Simulation summary

PBEsol predicts that YSc2AlN4 (Cmmm) has a volume of 11.2 Å^3/atom.

r²SCAN gives Au3AgBr3I (Cm, #8) a volume of 33.3 Å^3/atom.

SevenNet-l3i5 (machine-learned potential) predicts that Ti2MoPt (Fm-3m) has a volume of 15.6 Å^3/atom.

PET-MAD-S 1.6 (machine-learned potential) predicts that SnPb2Mg2S5 (R3m, #160) (3 GPa) has a volume of 21.6 Å^3/atom.

TM gives RbCO3 (R-3c) a volume of 19.6 Å^3/atom. As measured, RbCO3 (P21/c) has a volume of 15.37 Å³/atom (diffraction).

HSE06 gives Mo4HfSc (F-43m, #216) (2.5 GPa) a volume of 17.6 Å^3/atom.

PBEsol gives WC-type ZrSe a volume of 19.4 Å^3/atom.

PBEsol predicts that Hg4SiGe3Te4 (P3m1, #156) has a volume of 25.4 Å^3/atom.